DFT results

compound  symmetry  system  experiment  theory  result
Li2HgSc2Te5  R3m  -  -  r²SCAN+rVV10  energy above competing phases 39 meV/atom
TlCuOF  I212121  -  -  r²SCAN+rVV10  computed band gap 0.00 eV
LiMnI3  R3c  -  -  r²SCAN+U+rVV10  formation energy -1.02 eV/atom
Ca2Zn2SnN4  R-3m  -  -  r2SCAN meta-GGA  net magnetic moment 0.00 μB/atom
TaAs (tantalum arsenide)  I4_1md  -  -  DFT (PBE)  volume 17.6 Å³/atom
Cs2Cu2ZrTe4  P4_2/mcm  no spin  -  DFT (PBE)  density 5.26 g/cm³; cohesive energy 3.47 eV/atom
Sr2FeSbO6  Cmmm  -  -  r²SCAN+U  net magnetic moment 0.00 μB/atom
OsBe2B2  Imm2  -  -  DFT (PBE)  density 9.07 g/cm³; energy above competing phases 136 meV/atom; cohesive energy 5.74 eV/atom; states at Fermi level 0.21 per eV per atom
AgY2CuTe4  P3m1  -  -  r²SCAN+rVV10  volume 29.5 Å³/atom
Sc2V3C5  C2/m  -  -  DFT (PBE)  formation energy -0.40 eV/atom
double perovskite Ca2CoTeO6  -  -  -  r²SCAN+U  volume 11.8 Å³/atom
Cu3Au-type Mn3Ge  -  -  ordered moment = 0.87 μB (powder, for Mn, saturation magnetisation per Mn); Mn3Ge (D0_22, I4/mmm): saturation magnetisation = 0.09 T (298 K)  DFT (PBE)  largest atomic moment 2.84 μB; magnetisation 0.34 T; size of the spin polarisation at Fermi level 10 %; lead of parallel spins over the best other order -59 meV per magnetic atom
HgAuI3  Cc  -  -  r²SCAN+rVV10  computed band gap 1.89 eV
Pb3Ta2Sb2O13  Cm  -  -  r2SCAN meta-GGA  net magnetic moment 0.00 μB/atom
CuFeS2  I-42d  -  -  r²SCAN linear response, mean field  mean-field Néel temperature by linear response 1131 K
Sr2MnUO6  Fm-3m  -  -  r²SCAN+U  computed band gap 0.81 eV
NiPtGe  P-62m  -  -  r2SCAN meta-GGA  formation energy -0.34 eV/atom
Cs2GeSi  C2/c  -  -  r2SCAN meta-GGA  volume 40.3 Å³/atom
Lu3RhO6  R3  -  -  r²SCAN+rVV10  net magnetic moment 0.00 μB/atom
YAuO2  R-3m  -  -  HSE06 hybrid DFT  computed least direct gap 3.61 eV
BaLa2Cl8  C2/m  -  -  HSE06 hybrid DFT  computed least direct gap 5.60 eV
(SCl2)(POCl3)  P2_1/m  -  -  r²SCAN+D4  net magnetic moment 0.00 μB/atom
V3W2Os3  Pm  -  -  r2SCAN meta-GGA  volume 14.3 Å³/atom
Cd2UO5  C2/c  -  -  HSE06 hybrid DFT  computed least direct gap 3.91 eV
CuMn2O4  Imma  -  -  r2SCAN meta-GGA  size of the spin polarisation at Fermi level 100 %
K2ThI6  P-31m  -  -  vdW-DF-cx  computed band gap 3.28 eV
Ca2YRuO6  Cmc2_1  bands: r2scan  -  constrained RPA (on r²SCAN's bands without spin)  repulsion U in the frontier d bands by constrained RPA 2.4 eV; Hund's coupling J in the frontier d bands by constrained RPA 0.23 eV; ratio U/W of the frontier d bands by constrained RPA 2.31; ratio of the cost of moving an electron between two ions to its orbitals' spread by hopping 4.68
Ba2ZnH6  Fm-3m  -  -  r2SCAN meta-GGA  net magnetic moment 0.00 μB/atom
RbCoO2  R-3m  -  -  DFT (PBE)  computed band gap 0.86 eV
Ag2TcCl6  Fm-3m  -  -  HSE06 hybrid DFT  computed least direct gap 2.89 eV
AgCdUCl6  P-1  -  -  r²SCAN+rVV10  net magnetic moment 0.33 μB/atom
AcBiFe2O6  Cm  -  -  r2SCAN meta-GGA  largest atomic moment 3.72 μB; magnetisation 0.00 T; lead of parallel spins over the best other order -298 meV per magnetic atom